First-principles data

* ordered Zn$_{0.25}$Cd$_{0.75}$Te (P3m1, No. 156): r²SCAN+D3(BJ)-ATM calculated minimum direct energy gap 1.218 eV
* Mg3La2 (C2/m): DFT-HSE06 (remark: doubtful: the cells may differ in a second way, such as a distortion that only some of them made, so their differences needn't come from the stated change) V/N 29.5 Å^3/atom
* AlScBiLaO$_6$ (R3, No. 146): DFT-HSE06 electron effective mass m* 0.45 m₀
* BaCd2AgGe (I4mm): DFT-r2SCAN formation enthalpy -0.38 eV per atom
* hafnium sulfide (HfS$_3$) (P2$_1$/m, No. 11), +4.5% uniaxial strain along [010], other dimensions held: rVV10 lowest zone-center optical phonon frequency (negative if imaginary) 65.33 cm-1
* Mn$_4$BC (I422, No. 97): MS-B86bl density of states N(E) averaged over approximately E$_F$ ± 0.2 eV 1.126 states/eV per atom
* Pb2Cd2S3Te (Pm), +3% uniaxial strain along [010]: DFT-r2SCAN strain energy E$_s$ 2.863 meV/atom, uniaxial stress σ (positive in tension) 0.992 GPa
* titanium vanadium palladium germanide (Ti$_2$VPd$_3$Ge$_3$) (Amm2, No. 38): DFT (LDA) (remark: not the ground state; doubtful) density of states N(E) averaged over approximately E$_F$ ± 0.2 eV 0.703 states/eV per atom
* ordered In$_{0.5}$Ga$_{0.5}$S (I4/mcm, No. 140): r²SCAN+rVV10 density of states N(E) averaged over approximately E$_F$ ± 0.4 eV 0.073 states/eV per atom
* GaIn$_5$P$_5$As (P3m1, No. 156): GFN1-xTB (tight binding) lowest zone-center optical phonon frequency (negative if imaginary) 24.02 cm-1
* silver copper indium sulfide (AgCuIn$_2$S$_4$) (I$\bar{4}$, No. 82), at 4 GPa: DFT-r2SCAN (remark: without LO-TO splitting) ω$_{max}$(Γ) 343 cm-1
* WVCN (P3m1, No. 156), +1.6% uniaxial strain along [11-20]: rev-vdW-DF2 calculated E$_{gap}$ 0.00 eV
* alpha-SnSe (Pnma), -1.6% uniaxial strain along [100]: DFT-HSE06 calculated minimum direct energy gap 1.305 eV [expt.: unstrained SnSe (orthorhombic (GeS-type, Pnma)): smallest direct gap 1.07 eV (single crystal, 20 K, photoreflectance)]
* Sn$_7$Ge$_3$PbSi (P3m1, No. 156), at 3 GPa: DFT-r2SCAN (remark: without LO-TO splitting) ω$_{max}$(Γ) 330 cm-1
* titanium tungsten vanadium carbide (TiWVC$_3$) (P3m1, No. 156): SevenNet-l3i5 (machine-learned potential) V/N 9.9 Å^3/atom
* Hg5Zn2Te7 (I-4m2): DFT-HSE06 calculated minimum direct energy gap 0.436 eV